Benchmark for ZnSO4·4H2O (P21/c)

### Volume
| source | value | notes |
|---|---|---|
| r2SCAN+rVV10 | 8.43 Å³/atom | calculated |
| expt. | 8.74 Å³/atom | 150 K, diffraction |
| expt. | 8.79 Å³/atom | diffraction |